PbFCl-type barium bromide fluoride; r2SCAN meta-GGA; computed energy band gap: 5.4 eV; vs observed: optical gap 7.6 eV (excitation spectrum threshold)
Cu4 Mn1 S4 in P-43m, no. 215; HSE06 hybrid DFT; computed energy band gap: 0.0 eV